DFT results

1. monoclinic SiO₂ in Cc, at 3 GPa: non-SCC DFTB (tight binding) volume per atom 12.6 Å³/atom [experimental value: SiO2 (Cc) at ambient pressure: volume = 14.74 Å³/atom (diffraction)]
2. cubic K₃P in Fm-3m: r²SCAN volume per atom 30.8 Å³/atom